Calculated properties

- Fe3Co3Pt2 (Fmmm), -2.25% biaxial strain in the (010) plane: HSE06 (remark: doubtful: the cells may be in different spin or electronic states, so their differences needn't come from the stated change) net magnetic moment μ 2.0 μB per atom
- CaCu2O3 (Pmmn), -1% biaxial strain in the (001) plane: MACE-MPA-0 (machine-learned potential) E_strained − E_unstrained 1.358 meV/atom, avg. in-plane stress (+ = tension) -1.694 GPa
- RuSrO3 (P6_3mc), at 15 GPa: PBEsol cell volume per atom 12 Å³/atom; vs lab value: RuSrO3 (Pnma) at ambient pressure: volume 12.08 Å³/atom (diffraction)
- Mg2Si3 (Pnnm): HSEsol calculated bandgap energy 0.0 eV
- C18H16N4O2 (P-1), at 6 GPa: HSE06+D3(BJ) calculated bandgap energy 2.2 eV
- ordered AlAs0.25Sb0.75 (I-42m): vdW-DF-C09 calculated minimum direct band gap 1.097 eV
- LiNCO (R3m): GW (G₀W₀@r2SCAN) calculated minimum direct band gap 8.280 eV
- Pt3TiS4Se4 (P3m1), at 1 GPa: HSE06+D3(BJ) electronic density of states near the Fermi level (within about 0.4 eV) 0.146 states/eV per atom
- Ga2CoZr (Cmcm): vdW-DF2 cell volume per atom 17 Å³/atom
- La4SeS3O4 (Cm), at 4 GPa: HSE06@PBE calculated minimum direct band gap 2.851 eV
- AuNi3N (Pm-3m): vdW-DF-C09 calculated bandgap energy 0.0 eV
- ScRbTe2 (R-3m): MS1 conduction-band effective mass 0.67 m₀
- VTa7C4 (Pm): PBEsol electronic density of states near the Fermi level (within about 0.4 eV) 0.325 states/eV per atom
- CuPdSc2 (P4/mmm): PBEsol cell volume per atom 17 Å³/atom
- BiIrSr2O6 (P-1): HSE06 (remark: not the ground state) net magnetic moment μ 0.2 μB per atom
- Mn3P (Cmcm), -2.4% uniaxial strain along [010], other dimensions held: PBEsol electronic density of states near the Fermi level (within about 0.2 eV) 0.904 states/eV per atom, DOS spin polarization near EF -22.38 %, maximum local spin moment 1.506 μB, axial stress under uniaxial loading (tensile positive) -10.50 GPa